Simulation summary

Calculations on MgZnO$_{2}$ (space group P$\bar{4}$m2, no. 115) (+1% biaxial strain parallel to (001)) with PET-MAD-S 1.6 (machine-learned potential) (remark: without LO-TO splitting) yield a highest zone-center phonon of 544 cm-1.
Calculations on CoNi$_{2}$Si$_{6}$ (space group P$\bar{3}$m1, no. 164) (uniaxial [0001] strain of +2.4%) with PBEsol yield a mean transverse strain of -0.562 %.
When Sr (Fm-3m) is measured, the volume is 56.32 Å³/atom (diffraction). With r2SCAN, we obtain for bcc Sr a volume of 55.8 Å³/atom.
With r2SCAN, we obtain for CaCdPb (space group P-62m) (remark: doubtful: it includes the strain energy of another functional's geometry) a formation energy of -0.48 eV/atom.